First-principles data

| Compound | Space group | System | expt. | Functional | Mean atomic volume [Å³/atom] |
|---|---|---|---|---|---|
| HgHfPd | P4/nmm | - | - | HSE06 hybrid DFT | 19 |
| La2SrIn | P4/mmm | - | - | HSE06 hybrid DFT | 37 |
| Cs2CaTe2 | Ibam | - | - | HSE12 | 51 |
| YZrTaO6 | P42nm | - | - | SevenNet-l3i5 (machine-learned potential) | 13 |
| ordered CdSe0.5Te0.5 | P-4m2 | - | - | SCAN | 32 |
| Ca2ThTe2S2 | Cmmm | - | - | SevenNet-0 (machine-learned potential) | 31 |
| Ti2Co | I4/mcm | - | Ti2Co (Fd-3m): volume = 12.70 Å³/atom (diffraction) | r2SCAN meta-GGA | 15 |
| La4SeS3Cl4 | Pm | - | - | SevenNet-l3i5 (machine-learned potential) | 25 |
| Ti2V3C4 | C2/m | - | - | r2SCAN+D3(BJ) | 10 |
| HfSiO4 | I41/amd | +1.5% (001) biaxial strain | unstrained HfSiO4 (I41/amd): volume = 10.73 Å³/atom (diffraction) | DFT (PBEsol) | 11 |
| Ca4As2ClBr | P2/m | - | - | SevenNet-l3i5 (machine-learned potential) | 28 |
| AgAt | F-43m | - | - | r2SCAN meta-GGA | 39 |
| Cu2CdSiS2Te2 | C2 | - | - | HISS | 23 |
| RbNaCd2P2 | P4mm | - | - | r2SCAN+D4 | 26 |
| wurtzite-stannite Cu2ZnSiS4 | - | - | volume = 18.26 Å³/atom (296 K, diffraction) | PET-MAD-S 1.6 (machine-learned potential) | 18 |
| ZnIn3PTe3Se | P1 | - | - | HSE06 hybrid DFT | 31 |